Simulation summary

Crystal	Space group	Case	Method	Remark	Average volume per atom [A^3/atom]	lab value
L10 AgSbTe2	-	-	r²SCAN	-	28.2	volume = 27.91 Å³/atom (293 K, diffraction)
monoclinic TaMo3S7Te	Cm	under biaxial strain of -1.5% in the (100) plane	r2SCAN+D3(BJ)	-	18.7	-
trigonal Cr2NbMoN4	P3m1	under biaxial strain of +0.5% in the (0001) plane	PET-OMat-S (machine-learned potential)	-	9.5	-
orthorhombic YSc2F9	Cmmm	-	PET-MAD-S 1.6 (machine-learned potential)	-	17.8	-
beta-Ge3N4	P63/m	-	PET-OMat-S (machine-learned potential)	-	12.7	-
Bi-II	-	-	GGA-PBEsol	-	32.3	Bi (R-3m): volume = 34.99 Å³/atom (4 K, diffraction)
monoclinic In4P2AsSb	Pm	-0.75% uniaxial deformation along [001]	PET-OMat-S (machine-learned potential)	-	29.6	-
rhombohedral TlInP2	R3m	-	r²SCAN	-	26.7	-
rock salt ScBi	-	-	r²SCAN	-	27.2	-
hexagonal TiCo6Ge6	P6/mmm	under biaxial strain of -3% in the (0001) plane	MACE-MPA-0 (machine-learned potential)	-	12.6	-
Ge	Ia-3	at 3 GPa	SevenNet-0 (machine-learned potential)	-	20.7	Ge (Fd-3m) at ambient pressure: volume = 22.64 Å³/atom (298 K, diffraction)
tetragonal Cu2ZnSnSe4	P4mm	-	LDA	doubtful: it relaxed to a cell whose proportions differ from the given one's by over 8%	20.7	Cu2ZnSnSe4 (I-42m): volume = 22.93 Å³/atom (diffraction)
trigonal TiTaAlC	P-3m1	under biaxial strain of +1.5% in the (0001) plane	PET-OMat-S (machine-learned potential)	-	14.6	-
trigonal Ga2CS	P3m1	-	GGA-PBE	doubtful	16.9	-
monoclinic Rb3AgMnO4	C2/c	-	PBE+U	-	21.5	-
hexagonal WReS2Te2	P-6m2	-	PBE+D3(BJ)	-	19.8	-